r²SCAN gives Ti3Ru3IrPt2Sn3 [Imm2] (ε_[100] = +0.75%, uniaxial) an E_strained − E_unstrained of 0.442 meV/atom and an applied uniaxial stress (σ > 0 for tension) of 1.234 GPa. LDA predicts that TiAuZn2 [P4/mmm] has a formation energy of -0.26 eV/atom. DSH predicts that SnO [Pca21] (ε_[100] = +3%, uniaxial) has a calculated band gap of 2.47 eV. Experiment gives unstrained SnO (P4/nmm) a band gap of 0.7 eV. r²SCAN predicts that Hf3Ir2PdGaAl2 [Amm2] has a 589 nm reflectivity of 53.52 %, a k (589 nm) of 3.122, a 193 nm refractive index of 1.626 and a k (193 nm) of 2.534.